{"formula": "Sc4HfN4", "sg": "R-3m", "xc": "LDA", "bulk modulus B0 [GPa]": 174}
{"formula": "GaBi intermetallic", "sg": "P4/nmm", "xc": "r2SCAN+rVV10", "bulk modulus B0 [GPa]": 32}
{"formula": "CuC2N4H3", "sg": "P21/c", "xc": "r2SCAN+rVV10", "bulk modulus B0 [GPa]": 37}
{"formula": "AgAl3As2Te2", "sg": "Cmm2", "xc": "r2SCAN+rVV10", "bulk modulus B0 [GPa]": 61}
{"formula": "Sc2Mg2Co intermetallic", "sg": "I4/mmm", "xc": "r2SCAN", "bulk modulus B0 [GPa]": 59}
{"formula": "lanthanum beryllium oxide (La2Be2O5)", "sg": "C2/c", "xc": "r2SCAN", "bulk modulus B0 [GPa]": 153}
{"formula": "Heusler ScPd2Al", "sg": "Fm-3m", "xc": "r2SCAN", "bulk modulus B0 [GPa]": 143}
{"formula": "cesium dysprosium sulfide (CsDy5S8)", "sg": "C2/m", "xc": "r2SCAN+rVV10", "bulk modulus B0 [GPa]": 45}
{"formula": "ZnAlAsSe", "sg": "R3m", "xc": "r2SCAN", "bulk modulus B0 [GPa]": 70}
{"formula": "perovskite PrGaO3", "xc": "r2SCAN", "bulk modulus B0 [GPa]": 183}
{"formula": "Mo2SbS2", "sg": "P21/m", "xc": "PBEsol", "bulk modulus B0 [GPa]": 91}
{"formula": "yttrium indium nitride (Y3InN)", "sg": "Pm-3m", "xc": "r2SCAN+rVV10", "bulk modulus B0 [GPa]": 94}
{"formula": "lanthanum manganese gallium oxide (LaMn3Ga4O12)", "sg": "Im-3", "xc": "r2SCAN+U", "bulk modulus B0 [GPa]": 212}
{"formula": "MgPtIn intermetallic", "sg": "Pnma", "xc": "r2SCAN+rVV10", "bulk modulus B0 [GPa]": 85}
{"formula": "zirconium tantalum boride (Zr2TaB6)", "sg": "P6/mmm", "xc": "r2SCAN", "bulk modulus B0 [GPa]": 266}
{"formula": "sodium strontium iron fluoride (NaSrFeF6)", "sg": "P212121", "xc": "r2SCAN+U", "bulk modulus B0 [GPa]": 42}
{"formula": "hafnium telluride (HfTe3)", "sg": "P21/m", "experimental value": "bulk modulus = 45.3 GPa (295 K, high-pressure synchrotron powder diffraction)", "xc": "LDA", "bulk modulus B0 [GPa]": 44}
{"formula": "AlPO4", "sg": "I-4", "experimental value": "AlPO4 (berlinite, P3121): bulk modulus = 36 GPa (single crystal, isothermal, K' assumed 4, diamond anvil cell XRD)", "xc": "r2SCAN+rVV10", "bulk modulus B0 [GPa]": 22}
{"formula": "AgAsS2", "sg": "R-3", "xc": "r2SCAN+rVV10", "bulk modulus B0 [GPa]": 38}
{"formula": "calcium cobalt niobium oxide (Ca2CoNbO6)", "sg": "P21/c", "xc": "r2SCAN+U", "bulk modulus B0 [GPa]": 192}
{"formula": "iron cobalt silicide (Fe2Co5Si)", "sg": "Pbam", "xc": "r2SCAN", "bulk modulus B0 [GPa]": 200}
{"formula": "iron nickel antimonide (FeNi15Sb4)", "sg": "P21/m", "xc": "r2SCAN", "bulk modulus B0 [GPa]": 189}
{"formula": "VZn2Al intermetallic", "sg": "P4/mmm", "xc": "r2SCAN", "bulk modulus B0 [GPa]": 104}
{"formula": "scandium iridium tungsten nitride (Sc15IrW16N48)", "sg": "P1", "xc": "r2SCAN", "bulk modulus B0 [GPa]": 197}